First-principles data

Within DFT-LDA, an ultrathin sheet of Cr3Se4 (ε_xx = +2%, other strain components zero, x ∥ shortest lattice vector) is found to have a net spin moment of 1.4 Bohr magnetons per atom. hexagonal WReSe4 in P-6m2 was studied in PBE+D3(BJ), where its net spin moment equals 0.1 Bohr magnetons per atom. Within r2SCAN meta-GGA, hexagonal NiAg9 in P-6m2 is found to have a net spin moment of 0.0 Bohr magnetons per atom. Measurements on unstrained Fe0.333Co0.333Ni0.333 (alloy, Fm-3m) find a saturation moment per atom of 1.702 μB (5 K, SQUID magnetometry). Within r2SCAN meta-GGA, trigonal FeCoNi in P3m1 ([0001] axis strained uniaxially by +1.5%) is found to have a net spin moment of 1.8 Bohr magnetons per atom. La2FeScO6 in P4/mmm (at 20 GPa) was studied in r2SCAN meta-GGA, where its net spin moment equals 0.2 Bohr magnetons per atom. Experimentally, unstrained Fe1.5Co1.5Si (alloy, Fm-3m) has a saturation moment per atom of 1.405 μB (1.8 K, SQUID magnetometry). rhombohedral Fe3Co3Si2 in R3m (biaxially strained by -4.5% in the (0001) plane) was studied in PBE+D2, where its net spin moment equals 1.3 Bohr magnetons per atom. MnFeGaAs in P21 (+2.25% biaxial strain in the (010) plane, other dimensions held) was studied in DFT (PBE), where its net spin moment equals 0.8 Bohr magnetons per atom. NdNi3C in Pm-3m (at 4.5 GPa) was studied in DFT (PBEsol), where its net spin moment equals 0.5 Bohr magnetons per atom. orthorhombic SrMnCO2 in Pmmm ([100] axis strained uniaxially by +1%) was studied in r2SCAN meta-GGA, where its net spin moment equals 0.0 Bohr magnetons per atom. monoclinic Ca2FeSbO6 in P2_1/m (biaxially strained by +1.5% in the (100) plane) was studied in DFT (PBE) (remark: not the ground state), where its net spin moment equals 0.5 Bohr magnetons per atom. hexagonal Mg3CrAl9Si5 in P-62m was studied in DFT (PBE), where its net spin moment equals 0.0 Bohr magnetons per atom. Within PBE+D3(BJ), monoclinic VPtTe4 in P2/m (+4.5% shear deformation between [100] and [010]) is found to have a net spin moment of 0.3 Bohr magnetons per atom. Within DFT (PBE), monoclinic KCrP2O7 in C2 is found to have a net spin moment of 0.3 Bohr magnetons per atom. Within DFT-LDA, monoclinic Li3Co2NiO6 in C2/m (biaxially strained by -1.6% in the (001) plane) is found to have a net spin moment of 0.1 Bohr magnetons per atom. orthorhombic SrMnSi2O7 in Cmcm was studied in PBE+U, where its net spin moment equals 0.3 Bohr magnetons per atom. Within rev-vdW-DF2, rhombohedral ReCl6 (rhenium hexachloride) in R-3 ([0001] axis strained uniaxially by -3%) is found to have a net spin moment of 0.1 Bohr magnetons per atom. MgMnC2O6 in R-3 was studied in optB88-vdW+U, where its net spin moment equals 0.5 Bohr magnetons per atom. beta-Mn2V2O7 in C2/m was studied in r2SCAN meta-GGA, where its net spin moment equals 0.9 Bohr magnetons per atom. orthorhombic HfFeSi2 in Immm was studied in DFT (PBE), where its net spin moment equals 0.0 Bohr magnetons per atom. Within r2SCAN+rVV10, ScVBr6 in P-31m (+2% uniaxial strain along [1-100]) is found to have a net spin moment of 0.2 Bohr magnetons per atom. rhombohedral Pb2ZrRuO6 in R3m (at 8 gigapascals) was studied in DFT (PBEsol), where its net spin moment equals 0.2 Bohr magnetons per atom. Within DFT (PBE), trigonal VSnS3Se in P3m1 is found to have a net spin moment of 0.2 Bohr magnetons per atom. Within DFT (PBE), hexagonal CoAg2Cu in P-6m2 (biaxially strained by +1% in the (0001) plane) is found to have a net spin moment of 0.4 Bohr magnetons per atom. Ca4Mn6WO16 in Fmm2 was studied in r2SCAN meta-GGA, where its net spin moment equals 0.0 Bohr magnetons per atom.